## double perovskite Ba2MgWO6 (Fm-3m)
r²SCAN results
atomic volume: 13.3 Å^3/atom
measured: volume 13.32 Å³/atom (diffraction)

## K16Bi7ScCl40 (Cm)
HSEsol results
calculated Eg (with SOC): 3.62 eV
crystallographic density Dx: 3.45 g/cm^3
E_hull (compound itself excluded from the hull): 5 meV/atom

## α-PbO2-type SnO2
r²SCANh results
calculated bandgap: 3.09 eV
measured: SnO2 (Pbcn): band gap 3.74 eV (film, optical transmission)

## Ni2PtSi (No. 140)
r²SCAN results
modulus of rigidity: 89 GPa
Young's modulus of elasticity: 238 GPa

## Bi4CdO8 (No. 2)
r²SCAN results
modulus of rigidity: 25 GPa
Young's modulus of elasticity: 67 GPa

## KNa2BN2 (I4/mmm), (100) surface
r²SCAN+rVV10 results
surface energy per unit area: 0.68 J/m2

## Y5Ru2 (No. 15)
r²SCAN results
modulus of rigidity: 27 GPa
Young's modulus of elasticity: 70 GPa

## B32AsN31 (No. 44)
HSE06+D3 results
atomic volume: 9.1 Å^3/atom